DFT results

DFT-r2SCAN gives a neutral N vacancy in YZr3N4 in Pm-3m a vacancy-induced change in total magnetic moment of 0.00 μ_B.
DFT-r2SCAN gives SrFeIrO6 in P312 a volume per atom of 13 Å³/atom.
DFT-r2SCAN predicts that PrZr6Sb7O24 in P1 has a formation energy of -2.6 eV atom⁻¹.
DFT-r2SCAN gives BaRh2Ge4S6 in Pbca a ρ_calc of 5.27 g/cm^3, a ΔE vs. competing phases of 13 meV atom⁻¹ and an E_coh per atom of 4.43 eV atom⁻¹. As measured, BaRh2Ge4S6 (orthorhombic) has a density of 5.36 g/cm³ (calculated from X-ray cell).
an optimally tuned hybrid predicts that Mg2PN3 in Cmc21 has a computed band-gap energy of 6.0 eV. Experimentally, it has a band gap of 5.0 eV (powder, diffuse reflectance).
DFT-HSE06 predicts that Ba3WN4 in Pbca has a formation energy of -0.9 eV atom⁻¹.
DFT-r2SCAN predicts that PuIn4 in Imma has a formation energy of -0.3 eV atom⁻¹.
r²SCAN+rVV10 predicts that KSnTe2 in I4/mcm has a compression modulus of 22 GPa.